Simulation summary

According to revPBE, a (100) film of In3PAsSb (about 9 Å thick ({100} on the underlying tetragonal axes), with Bi for the outermost As) has a VBM depth below vacuum of 4.14 eV.
As measured, MgZnO2 (alloy, P63mc) has a band gap of 4.5 eV (film). According to HSE, the (110) MgZnO₂ surface (space group P4/mmm, tetragonal) (8.6 Å thick layer) has a calculated smallest valence-to-conduction band gap at the same k-point of 4.026 eV.
At the r²SCAN level, Al₅BO (space group C2, monoclinic) shows a mean atomic volume of 17.9 Å^3/atom.
According to DFT-LDA, the (010) Rb₂Cs₂Se₃S₃ surface (space group Cm, monoclinic) (11.9 Å thick layer) (remark: doubtful: it includes the strain energy of another functional's geometry) has a surface energy of 0.30 J m⁻².
At the DFT-LDA level, a neutral Cᵢ center in Nb₃S₄ (space group P6₃/m, hexagonal) (28-atom simulation cell) shows a density of states within about 0.4 eV of the Fermi energy of 0.320 states/eV per atom.
According to GGA-PBEsol, the (100) VCoAg surface (space group Imm2, orthorhombic) (4.5 Å thick layer) (remark: doubtful) has a density of states within about 0.2 eV of the Fermi energy of 1.201 states/eV per atom.
At the PBE+D4 level, a two-dimensional crystal of tetragonal AgI (2L) shows an electron affinity χ of 3.82 eV.
According to r2SCAN+rVV10, F substituting for O (next to 1 Hf and 1 Pb) in Ba2PbHfO6 (space group P4/mmm) (1 in 24) has a ΔE_sub of -0.85 eV.
At the revTPSS level, NiPt₃GeSi₃ (space group Pm, monoclinic) shows a density of states within about 0.4 eV of the Fermi energy of 0.297 states/eV per atom.
At the HSE06@PBE level, MgCd₄ZnSe₆ (space group Pm, monoclinic) shows a calculated electronic band gap of 1.84 eV.
At the GGA-PBE level, the (010) alpha-MoGe₂ surface (7.0 Å thick layer) shows an average nearest-neighbor distance ⟨dNN⟩ of 2.575 angstrom, a film thickness t from the outermost nuclear positions of 5.390 angstrom and a minimum interatomic distance of 2.536 angstrom.
According to GGA-PBEsol, the (010) Co₂P surface (space group Pnma, orthorhombic) (5.2 Å thick layer) has a work function Φ of 4.96 eV.
According to GGA-PBEsol, a neutral Vac_Si center (next to 3 Mo, 2 Si and 4 Ti) in TiMoSi₂ (space group Pmn2₁, orthorhombic) (supercell size: 32 atoms, reference: pure elements) (remark: doubtful: it includes the strain energy of another functional's geometry) has a ΔEf of 2.61 eV.
According to DFT-LDA, TiSnSi₈C₁₀ (space group Pm, monoclinic) has a mixing enthalpy with respect to R3m SnSi₄C₅ and R3m TiSi₄C₅ of -12.39 meV atom⁻¹.
At the GGA-PBE level, a sheet of ScBiSb2Se3Te3 shows a lattice constant a of 4.154 angstrom, a lattice constant b of 7.273 angstrom and a thickness d from the bottommost to the topmost atom of 7.245 angstrom.
At the PBE+D3(BJ) level, a Cu_Mg center (next to 6 Br) in Mg₂Br₃I (space group P3m1, trigonal) (substitution level 1/8) shows a lattice constant a of 3.873 angstrom, a unit-cell edge length c of 12.76 angstrom, a ⟨d⟩ from the doped site to its 6 NNs of 2.646 angstrom and a relative change in volume per atom of -1.926 %.
At the GGA-PBEsol level, InGa₃PAs₃ (space group Pm, monoclinic) shows a mean atomic volume of 23.3 Å^3/atom.
According to PBE+D3, an Au_Zn center in ZnGeN₂ (space group R3m, rhombohedral) (substitution level 1/7) has a net magnetic moment of the simulation cell (spin only) of 1.007 μB and a highest spin moment of any atom of 0.262 μB.
According to RPBE+D3, SnGeSi₂O₈ (space group P1, triclinic) has a heat of formation of -2.03 eV/atom.
At the WC level, the (001) surface of BaLa2HfO6 (space group P21/c) (4.4 Å film) shows an electron affinity χ of 0.84 eV.
According to PET-OMat-S (machine-learned potential), InAl₂P₂As (space group Imm2, orthorhombic) (remark: without LO-TO splitting) has a highest-frequency Γ mode without LO–TO splitting of 419 cm⁻¹.
According to r2SCAN+rVV10, SnGe₃F₈ (space group C2, monoclinic) has a heat of formation of -2.27 eV/atom.
At the GGA-PBEsol level, a neutral Vac_Co center (next to 8 Co) in Co₂Al (space group P3̄m1, trigonal) (36-atom simulation cell) shows a mean outward relaxation of the nearest neighbours around the defect of 0.003 angstrom and a greatest distance moved by any host atom of 0.021 angstrom.
At the GGA-PBEsol level, a neutral Vac_Si center (site 12 of 15) in GeSi₁₅ (space group P3m1, trigonal) (48-atom simulation cell) shows a mean outward relaxation of the nearest neighbours around the defect of -0.394 angstrom and a greatest distance moved by any host atom of 0.407 angstrom.
At the r²SCAN level, a neutral Vac_O center (site 4 of 4) in Mg₃Zn₅O₈ (space group Imm2, orthorhombic) (supercell size: 32 atoms, reference: pure elements) shows a ΔEf of 4.63 eV.
According to GGA-PBE, the (112̄0) Cd₃Se₂Te surface (space group P3m1, trigonal) (4.5 Å thick layer) has a calculated electronic band gap of 1.89 eV.
According to r2SCAN+D3(BJ), a two-dimensional crystal of SiSSe (space group P3m1, trigonal) (2L) (remark: doubtful) has an electron affinity χ of 5.47 eV.
At the HSE level, Ge₂N₂O (space group Imm2, orthorhombic) shows a calculated smallest valence-to-conduction band gap at the same k-point of 4.237 eV.
Experimentally, bulk Si (diamond, Fd-3m) has a smallest direct gap of 3.35 eV (0 K, at zone centre). At the r²SCAN level, the (001) diamond cubic Si surface (H-capped slab of thickness 13.6 Å) shows a calculated smallest valence-to-conduction band gap at the same k-point of 1.227 eV.
According to PBE+D3(BJ), a two-dimensional crystal of Sc₂Te₃ (space group R3̄m, rhombohedral) (1L) has an electron affinity χ of 4.76 eV.
According to GGA-PBE, the (112̄0) SrCaSTe surface (space group R3m, rhombohedral) (6.6 Å thick layer) has an average nearest-neighbor distance ⟨dNN⟩ of 2.904 angstrom, a film thickness t from the outermost nuclear positions of 4.931 angstrom and a minimum interatomic distance of 2.749 angstrom.
At the GGA-PBEsol level, a neutral Vac_N center (site 3 of 6) in InAl₅N₆ (space group P3m1, trigonal) (48-atom simulation cell) (remark: doubtful) shows a net magnetic moment of the simulation cell (spin only) of 0.233 μB and a highest spin moment of any atom of 0.012 μB.